Simulation summary

intermetallic Ti5Cu3 (P-4m2) was studied in PBEsol, where its volume equals 14.3 Å³ per atom. Within LAK, lanthanum palladium silicide (LaPdSi) (P-6m2) (under uniaxial strain of +2.4% in the [1-100] direction) is found to have a density of states within about 0.2 eV of the Fermi level of 0.705 states/eV per atom, a mean Fermi velocity of 4.105 10⁵ m/s, an energy relative to the unstrained cell of 3.320 meV/atom and a uniaxial stress, positive in tension of 1.933 GPa. Within PBEsol, K2SrLa3Ca6 (I4mm) is found to have a formation energy of 0.15 eV per atom. Within evGW0@r2SCAN, CaClI (C2/m) (+3% uniaxial deformation along [001], cell otherwise fixed) is found to have a calculated smallest direct gap of 6.887 eV. TeSe3O8 (Ama2) (-3% uniaxial strain along [010]) was studied in r2SCAN+D3(BJ), where its lattice constant a equals 5.139 Å, its lattice constant b equals 11.53 Å, its lattice constant c equals 12.01 Å, its density equals 4.600 g/cm³, its mean distance to the nearest neighbour equals 1.718 Å and its shortest distance from Se to its first shell of neighbours equals 1.637 Å. Within PBEsol, beryllium cadmium zinc sulfide (BeCdZn2S4) (R3m) (biaxially strained by -3% in the (0001) plane) (remark: without LO-TO splitting) is found to have a highest zone-center phonon frequency of 606 cm⁻¹. Within r2SCAN, TiHfN2O (I4mm) (biaxially strained by -1.6% in the (110) plane) is found to have a strain normal to the (110) plane of 0.865 %. SnZn2GeP4 (I-4) was studied in r2SCAN+rVV10, where its formation energy equals -0.27 eV per atom. Within PET-MAD-S 1.6 (machine-learned potential), intermetallic La2PdCuAl4 (Amm2) is found to have a bulk modulus of 75 GPa. Zn6S3Se2Te (P3m1) (biaxially strained by -0.75% in the (0001) plane) was studied in Stillinger-Weber (force field), where its energy relative to the unstrained cell equals 1.404 meV/atom and its mean in-plane stress, positive in tension equals -1.335 GPa. InZn2PN4 (I-4) was studied in HSE06 (remark: doubtful), where its hole mass (harmonic mean over directions) equals 0.928 m_e. lithium tantalum niobium oxide (Li2TaNb5O16) (P1) was studied in PBEsol, where its formation energy equals -2.71 eV per atom. intermetallic ZrRuZnIn (F-43m) was studied in PBEsol, where its formation energy equals -0.22 eV per atom. Within PBEsol, Ta2NbIn (P4/mmm) is found to have a lowest optical phonon at the zone centre (negative if imaginary) of 103.6 cm⁻¹, a resistivity from phonons at 300 K (in the basal plane) of 23.38 μΩ cm, a resistivity from phonons at 300 K (along c) of 41.66 μΩ cm, an electron-phonon coupling constant λ of 0.355 and an electrons' mean free path at 300 K of 6.204 nm. GeSi10C (P3m1) was studied in SOGGA, where its volume equals 18.4 Å³ per atom. Within PET-MAD-S 1.6 (machine-learned potential), titanium molybdenum germanide (Ti3MoGe2) (P4/mmm) is found to have a lowest optical phonon at the zone centre (negative if imaginary) of 76.85 cm⁻¹. Within LDA, Ba2CaScSb2 (P-4m2) (remark: doubtful: it includes the strain energy of another functional's geometry) is found to have an energy of mixing from BaCaSb and BaScSb in the P4/nmm structure of 52.22 meV/atom. Ti3NbAl2C2 (P3m1) was studied in PBEsol, where its lowest optical phonon at the zone centre (negative if imaginary) equals 93.51 cm⁻¹. cobalt palladium arsenide (CoPdAs) (F-43m) (at the lattice parameters of RuPdAs) was studied in PBEsol, where its net magnetic moment equals 0.02 μB per atom. Within MS1, TaHf2S2Se4 (P3m1) (remark: doubtful: it includes the strain energy of another functional's geometry) is found to have a formation energy of -1.19 eV per atom. Within r2SCAN, Heusler GaRu2Ti (Fm-3m) is found to have a density of states within about 0.2 eV of the Fermi level of 0.825 states/eV per atom and a mean Fermi velocity of 3.472 10⁵ m/s. In2Al2N3As (Pm) was studied in SOGGA, where its volume equals 15.1 Å³ per atom. Within CHGNet 0.3.0 (machine-learned potential), magnesium lanthanum mercury phosphide (Mg2LaHgP3) (P63/mmc) (under uniaxial strain of -1.2% in the [11-20] direction) is found to have an energy relative to the unstrained cell of 0.539 meV/atom and a uniaxial stress, positive in tension of -0.575 GPa. intermetallic Eu3Zn2Ga (P4/mmm) was studied in r2SCAN, where its net magnetic moment equals 3.54 μB per atom. Be2HgSSe2 (P3m1) was studied in r2SCAN+D3(BJ)+SOC, where its formation energy equals -0.66 eV per atom. chalcopyrite AlCuSe2 was studied in GW (G0W0@HSE06), where its calculated smallest direct gap equals 2.370 eV. As measured, it has a band gap of 2.71 eV (chalcopyrite). Within DD-PBE0, α-quartz SiO2 (P3221) (biaxially strained by +1% in the (0001) plane) is found to have a calculated smallest direct gap of 10.65 eV. Experimentally, unstrained SiO2 (P42/mnm) has an optical gap of 8.75 eV (single crystal, 290 K, optical absorption threshold). Within PBEsol, BeZn2SeTe2 (P3m1) (remark: doubtful) is found to have a static dielectric constant of 10.4. Within PBEsol, tantalum vanadium silicide (Ta2VSi6) (C222) is found to have a volume of 13.7 Å³ per atom. Rb2P5N (Fmmm) was studied in PBEsol, where its highest zone-centre vibration of the computed cell equals 1279 cm⁻¹. PbSnPt2Mg4Sr2 (Amm2) was studied in AM05 (remark: doubtful: it includes the strain energy of another functional's geometry), where its formation energy equals -0.50 eV per atom. cobalt gallium germanide (Co3Ga2Ge) (Cmmm) (shear strain of +3.6% between the [100] and [001] directions) was studied in r2SCAN, where its net magnetic moment equals 0.32 μB per atom.